rVV10 predicts that VOCl (Pmmn) (with +1.5% equibiaxial strain applied parallel to (001)) has a unit-cell parameter a of 3.429 Å, a b-axis lattice constant of 3.790 Å and a cell parameter along the c axis of 7.696 Å. When VOCl (orthorhombic layered oxyhalide (FeOCl type), Pmmn) is measured, a = 3.78, b = 3.3, c = 7.91 Å (on the paper's own axes).

DFT (PBE) predicts that Mg3Au intermetallic (P63/mmc) has a unit-cell parameter a of 4.704 Å and a cell parameter along the c axis of 8.537 Å. As measured, Mg3Au (P63/mmc) has a = 4.63, c = 8.44 Å (DO_18).

DFT (PBE) gives Sn_{Al} (site 1 of 4) in Al4Te2SeS (Pm) ((100) biaxial strain ε_∥ = +0.5% (ordered-cell indexing), 6.25% Sn) a unit-cell parameter a of 6.220 Å, a b-axis lattice constant of 3.997 Å, a cell parameter along the c axis of 9.571 Å, a ⟨d⟩ from the doped site to its 4 NNs of 2.744 Å and an atomic volume change ΔΩ/Ω_0 of 1.525 %.

PBE+D3(BJ) predicts that hafnium titanium selenide (Hf2TiSe6) (C2/m) has a unit-cell parameter a of 13.57 Å, a b-axis lattice constant of 3.644 Å, a cell parameter along the c axis of 8.702 Å, a ρ of 7.051 g/cc, a mean nearest-neighbor separation of 2.604 Å and a β (conventional cell) of 105.9 deg.